Simulation summary

We ran HSEsol on Cs2P2S6 (space group No. 71) and found that its formation energy is -0.80 eV/atom.
We ran r2SCAN+rVV10 on ordered K0.5Li1.5S (space group No. 129) and found that its formation energy is -1.47 eV/atom.
We ran r2SCAN+rVV10 on chalcopyrite TlAgSe2 (space group No. 122) and found that its volume is 28.7 Å³/atom. When TlAgSe2 (P-31m) is measured, the volume is 28.01 Å³/atom (diffraction).
When Li3BN2 (space group C2/m) is calculated with r2SCAN+rVV10, the lowest optical vibration at Γ is 88 cm⁻¹ and the highest vibration at Γ, with the longitudinal shift is 1838 cm⁻¹.
When Eu2Pd6P3 (space group P-62m) is calculated with r2SCAN+rVV10 (remark: the magnetic order is undecided), the net magnetic moment is 1.23 μB/atom.
When Cs2LiCuCl4 (space group No. 5) is calculated with HSE, the calculated least direct gap is 4.32 eV.
When Ti2Ge3O10 (space group No. 1) is calculated with r²SCAN, the volume is 9.8 Å³/atom.
We ran r²SCAN on FeAl3O6 (space group No. 146) and found that its formation energy is -2.86 eV/atom.
We ran r²SCAN on Ca4GaGe (space group No. 123) and found that its volume is 31.8 Å³/atom.
We ran r2SCAN+rVV10 on LaCuSb2 (space group P4/nmm) and found that its density is 7.48 g/cm³, its energy above competing phases is -15 meV/atom, its cohesive energy is 4.33 eV/atom and its states at Fermi level is 0.35 per eV per atom.
When ZnHfN2 (space group No. 186) is calculated with r²SCAN, the volume is 12.1 Å³/atom.
We ran r2SCAN+U+rVV10 on CaMnO4H3 (space group P-1) and found that its calculated band gap is 2.50 eV.
We ran optB86b-vdW on BaRhSi (space group No. 198) and found that its density is 6.17 g/cm³ and its states at Fermi level is 0.859 per eV per atom.
When YMnPd (space group Imma) is calculated with r²SCAN, the formation energy is -0.53 eV/atom.
When ZnNi2WO6 (space group No. 146) is calculated with r2SCAN+U, the net magnetic moment is 0.00 μB/atom.
When Li3NbO4 (space group No. 31) is calculated with GGA-PBE, the formation energy is -2.44 eV/atom.
When vacancy-ordered double perovskite Rb2TeCl6 (space group No. 225) is calculated with r2SCAN+rVV10, the volume is 29.0 Å³/atom. Experiment gives it a volume of 29.66 Å³/atom (diffraction).
When BaRh2Ge2 (space group No. 139) is calculated with r²SCAN, the formation energy is -0.82 eV/atom.
We ran r²SCAN on V7O15 (space group No. 1) and found that its volume is 14.2 Å³/atom.
We ran an optimally tuned hybrid (PBE-based) on LuOCl (space group R-3m) and found that its tuned share of exact exchange at short range is 44.1 % and its spread of the Wannier function that it's tuned on is 1.45 Å².
When Cs2YbHgF6 (space group No. 225) is calculated with r²SCAN, the volume is 20.5 Å³/atom.
We ran r2SCAN+U on MnSiTeO6 (space group No. 149) and found that its formation energy is -2.01 eV/atom.
We ran GGA-PBE on FeB (space group No. 221) and found that its density is 7.22 g/cm³, its energy above competing phases is 284 meV/atom, its cohesive energy is 5.68 eV/atom and its states at Fermi level is 0.86 per eV per atom. Experiment gives FeB (Pnma) a density of 6.75 g/cm³.
When U2NiC2 (space group No. 139) is calculated with r²SCAN, the calculated band gap is 0.00 eV.
When Li2TcO3 (space group No. 12) is calculated with r²SCAN, the density is 5.12 g/cm³, the energy above competing phases is -74 meV/atom and the cohesive energy is 5.00 eV/atom.
We ran r²SCAN on NaCoAsO4 (space group R-3) and found that its calculated least direct gap is 1.40 eV.
When Cs2LiScSb2 (space group P-4m2) is calculated with HSE, the calculated band gap is 1.85 eV.
When Heusler LuCu2In is calculated with r²SCAN, the density is 10.09 g/cm³, the energy above competing phases is 41 meV/atom, the cohesive energy is 3.96 eV/atom and the states at Fermi level is 0.32 per eV per atom.
When (C4H14N2)(ClO4)2 (space group C2/m) is calculated with r2SCAN+D4, the formation energy is -0.29 eV/atom.
When LiScTi3O8 (space group R3m) is calculated with HSE, the calculated least direct gap is 3.83 eV.
We ran HSE on Cu3PS4 (space group Pmn21) and found that its calculated band gap is 2.25 eV.
We ran r2SCAN+rVV10 on La2I5 (space group No. 11) and found that its volume is 40.0 Å³/atom. In the lab, it shows a volume of 39.52 Å³/atom (293 K, diffraction).